First-principles data

formula	symmetry	case	theory	remark	result	lab value
PdNi3Si4	No. 6	(001)-plane biaxial strain: +1.5%	PET-OMat-S (machine-learned potential)	-	energy relative to the unstrained cell 3.788 meV/atom; mean in-plane stress, positive in tension 3.132 GPa	-
SnSSe	-	sheet, isotropic in-plane strain of +2%	CHGNet 0.3.0 (machine-learned potential)	without LO-TO splitting	highest zone-center phonon 251 cm-1	-
NiAs-type SnCu	No. 194	-4.5% [0001] uniaxial strain	GGA-PBEsol	doubtful	energy relative to the unstrained cell 19.16 meV/atom	-
AgGaOS	No. 156	at 2.5 gigapascals	GGA-PBE	-	theoretical band gap 0.00 eV	-
Si2GeO6	C2	+2.25% biaxial strain in the (001) plane, other dimensions held	HSE06@PBE	-	theoretical band gap 6.39 eV	-
Ti6GaPb	P-6m2	at 4 GPa	GGA-PBE	-	volume 17.0 Å³/atom	-
ordered Mg0.5Zn0.5O	No. 8	-	GGA-PBEsol	-	static dielectric constant 7.5	-
WMoTe4	P-3m1	+1% uniaxial strain along [0001]	HSE06@PBE	-	theoretical smallest direct gap 1.466 eV	-
InNbO4	No. 65	(001)-plane biaxial strain: +2%	CHGNet 0.3.0 (machine-learned potential)	-	volume 13.2 Å³/atom	unstrained InNbO4 (P2/c): volume 11.96 Å³/atom (diffraction)
TaNbN2	Imm2	-	r²SCAN	-	volume 10.8 Å³/atom	-
TaRuN2	No. 174	-	LDA	doubtful: it includes the strain energy of another functional's geometry	formation energy -0.89 eV/atom	-
Cr3Co4CuO12	No. 204	-	PBE+U	-	largest spin moment on one atom 3.000 μB	-
Mn6SbFeO12	No. 8	-	PBE+U	-	lattice constant a 10.71 Å; lattice constant b 7.606 Å; lattice constant c 7.555 Å; β of the conventional cell 134.1 °	-
Au2NiAg	No. 216	-	LDA	without LO-TO splitting	highest zone-center phonon 182 cm-1	-
WO3	No. 129	(001)-plane biaxial strain: +0.75%	LDA	doubtful	hole mass (harmonic mean over directions) 1.696 m_e	-
Cs2MnSe2	No. 72	using the Cs2MnTe2 cell parameters	GGA-PBEsol	-	theoretical band gap 1.00 eV	-